Sn₃Nb₈C₆ (P6̄m2), (0001) surface plane | r2SCAN+rVV10 | work function 5.17 eV
TiRu₂Sb (I4/mmm), (102) surface plane | r2SCAN | work function 4.10 eV
MnAg3Au2 (C2/m), (310) surface | r2SCAN | work function 4.55 eV
V₃N₂ (R3̄c), (112̄3) surface plane | r2SCAN | work function 4.29 eV
Hf₅Ge₃Si (P6₃/mcm), (112̄2) surface plane | r2SCAN | work function 4.13 eV
Hf₃C₂ (Fddd), (103) surface plane | r2SCAN | work function 3.53 eV
Ti3Ru6AlGe2 (Immm), (132) surface | r2SCAN | work function 4.40 eV
BiNiSe (Pmn21), (110) surface | r2SCAN+rVV10 | work function 4.47 eV
ReW₂CsTe₃ (P2₁/m), (101) surface plane | r2SCAN+rVV10 | work function 2.97 eV
Pt₈Ge (I4/mmm), (411) surface plane | r2SCAN | work function 5.41 eV
β-Ta (P42/mnm), (100) surface | r2SCAN | work function 3.92 eV; vs measured: Ta (Im-3m): work function = 4.1 eV (single crystal, (100) face, value recommended in a review of measurements)
Ta₂Hf₅C₆O₂ (P3̄m1), (0001) surface plane | r2SCAN | work function 5.11 eV